Computed values

TiCaTeO$_{6}$ (space group P312)
functional: r2SCAN meta-GGA
formation energy from the elements: -2.45 eV atom⁻¹

Zn$_{2}$BeMgTe$_{4}$ (space group R3m)
functional: MACE-MPA-0 (machine-learned potential)
remark: without LO-TO splitting
top zone-centre optical mode: 475 cm^-1

GeBi$_{4}$Te$_{7}$ (space group P$\bar{3}$m1), uniaxial strain ε = -0.8% along [11$\bar{2}$0]
functional: DD-r2SCANH
calculated direct gap E$_{g}$,dir: 0.915 eV
expt.: unstrained GeBi4Te7 (P-3m1): band gap = 0.21 eV (electrical resistivity)

Zn$_{3}$MgSTe$_{3}$ (space group R3m), same cell size and shape as CdZn$_{3}$STe$_{3}$
functional: DFT (PBEsol)
remark: without LO-TO splitting
top zone-centre optical mode: 322 cm^-1

MgCd3STe3 (space group Amm2)
functional: DFT (PBEsol)
electron effective mass m*: 0.08 m_e

CrTa$_{5}$ (space group C2/m), uniaxial strain ε = +1% along [001]
functional: r2SCAN meta-GGA
minimum optical phonon frequency ω$_{min}$ at the Γ point (imaginary modes negative): 99.29 cm^-1

hexagonal La2O3 (space group P-3m1), +0.75% uniaxial strain along [1-100]
functional: r2SCAN0
atomic volume: 16.2 A^3/atom
expt.: unstrained La2O3 (Ia-3): volume = 18.62 Å³/atom (diffraction)

SnPb$_{2}$I$_{6}$ (space group R$\bar{3}$m)
functional: DFT-LDA
calculated band gap E$_{g}$: 1.84 eV

ordered Ta$_{0.5}$Nb$_{0.5}$As$_{2}$ (space group Cm), uniaxial strain ε = +3% along [001]
functional: HISS+SOC
energy relative to the unstrained structure: 13.43 meV/atom
tension-positive uniaxial stress: 7.942 GPa

MgCN$_{2}$ (space group R$\bar{3}$m), biaxially strained by +0.5% in the (11$\bar{2}$0) plane
functional: DFT-LDA
calculated band gap E$_{g}$: 3.64 eV

Al$_{4}$Ga$_{3}$N$_{7}$ (space group R3m)
functional: PET-MAD-S 1.6+D3(BJ) (machine-learned potential)
shear modulus (VRH average): 123.1 GPa
VRH Young's modulus: 305.7 GPa
elastic tensor component C$_{11}$: 399.4 GPa
elastic tensor component C$_{12}$: 113.5 GPa
elastic tensor component C$_{13}$: 77.23 GPa
elastic tensor component C$_{33}$: 438.3 GPa

PdCoSi (space group P4/nmm)
functional: HSE12s
calculated band gap E$_{g}$: 0.00 eV